DFT results

DFT (PBE) gives TaCoGe in Pnma a magnetization M of 0.0 Bohr magnetons per atom.
r2SCAN+U fit to orders predicts that CoMn2O4 in I41/a (transition: Curie) has a Curie-Weiss temperature from energy mapping of -177 K, a magnon bandwidth W from a fit to the energies of magnetic configurations of 43 meV and a Dsw (energy-mapping method) of 118 meV Å². When CoMn2O4 (I41/amd) is measured, the Curie-Weiss temperature is -730 K.
r2SCAN+rVV10 predicts that HfTiN2Cl2 in P2/c has a magnetization M of 0.0 Bohr magnetons per atom.
r2SCAN meta-GGA gives Y2FeIr3 in R-3m a maximum local magnetic moment of 2.93 Bohr magnetons, a magnetisation μ0M of 0.00 T, an absolute DOS spin polarization at EF of 0.0 % and a magnetic energy difference ΔE = E_other − EFM (lowest-energy other order) of -21 meV per magnetic atom.
r2SCAN+rVV10 predicts that SiAsH in P3m1 has a calculated energy band gap of 2.2 eV.
r2SCAN meta-GGA predicts that RbBi2F7 in C2 has a mass per unit volume of 6.07 g/cc, an E_hull (compound itself excluded from the hull) of 36 meV per atom and a cohesion energy of 3.83 eV/atom.
rev-vdW-DF2 predicts that AlOBr in Pca21 has a calculated monolayer Eg,dir − Eg of 0.02 eV, an isolated-layer ionization energy IE (work function if metallic) of 7.01 eV, a ΔE_vac across an isolated layer of 0.00 eV, a calculated ΔEg (free-standing 1L − bulk) of 0.29 eV and a 2D magnetization M2D of a freestanding layer of 0 μB per nm².
r2SCAN meta-GGA predicts that Li8Fe3N6 in Cc has a magnetization M of 0.1 Bohr magnetons per atom.
PET-MAD, by classical dynamics gives LaPt2Sn2 in P21/m (temperature: 1200) a mean linear thermal expansion coefficient from 300 to 1200 K by molecular dynamics with a universal interatomic potential of 12.3 ×10⁻⁶ K⁻¹.
DFT (PBE) gives Rh3Te8 in R-3 a volume of 25 A^3/atom.
r2SCAN meta-GGA predicts that CsICl2 in R-3m has an incompressibility of 12 GPa.
r2SCAN+U+rVV10 gives W2HI5 in Amm2 a formation energy of -0.1 eV/atom.
DFT (PBE) gives Rh3Sn in I4/mmm a mass per unit volume of 11.45 g/cc, an E_hull (compound itself excluded from the hull) of 17 meV per atom, a cohesion energy of 5.33 eV/atom and a DOS at the Fermi level of 1.58 per eV per atom.
the RPA on the volume (on PBEsol's orbitals) gives Ca2NI in P63/mmc a V_RPA of 22.67 A^3/atom.
r2SCAN+rVV10 gives Yb4Sb2O in I4/mmm a volume of 24 A^3/atom.
r2SCAN meta-GGA predicts that YNiAlSi in Cmc21 has a volume of 17 A^3/atom.
r2SCANh predicts that double perovskite Ba2MnWO6 in Fm-3m has a magnetization M of 0.0 Bohr magnetons per atom.
r2SCAN meta-GGA gives Mn2OTe in P4/mmm a transport spin polarization for the optimal current direction of 0.0 %, a maximal altermagnetic spin-splitting energy of 0.00 eV, a mean altermagnetic spin-splitting energy ⟨ΔE⟩ of 0.000 eV and an energy gain of the most stable altermagnetic configuration over the lowest non-altermagnetic one of -55.9 meV per magnetic atom.
r2SCAN meta-GGA gives Sc2NiC2 in Cmcm a volume of 12 A^3/atom.
r2SCANh predicts that SrNbO2N in Ima2 (no spin) has a calculated minimum direct band gap of 2.63 eV and a mass per unit volume of 5.63 g/cc. In the lab, SrNbO2N (alloy, I4/mcm) shows a band gap of 1.9 eV (optical absorption edge).
r2SCAN0 gives CsLiF2 in Ima2 a volume of 17 A^3/atom. When CsLiF2 (C2/c) is measured, the volume is 17.88 Å³/atom (diffraction).
r2SCAN meta-GGA gives Ca2Ir6Pt3B6 in P6/mmm a mass per unit volume of 13.03 g/cc, a cohesion energy of 6.46 eV/atom and a DOS at the Fermi level of 0.29 per eV per atom.
r2SCAN+U gives CsMnCl3 in P63/mmc a ferromagnetic stabilization energy at fixed geometry of -24.5 meV per magnetic atom, a change in ferromagnetic stabilization energy per 1% increase in volume of 0.83 meV per magnetic atom, an excess volume ΔV/V of the FM configuration over the antiparallel configuration of 0.57 %, a ratio of local moment magnitudes in the ferromagnetic state to those in the antiferromagnetic state of 1.00, an unsigned change in the stabilisation energy of parallel over antiparallel spins under +1% volumetric strain of 0.83 meV per magnetic atom and an absolute volumetric strain at which the two magnetic states would have equal energy of 29.4 %.
r2SCAN meta-GGA gives FeMoO4Cl in P4/nmm a mass per unit volume of 3.53 g/cc, an E_hull (compound itself excluded from the hull) of -12 meV per atom and a cohesion energy of 5.08 eV/atom.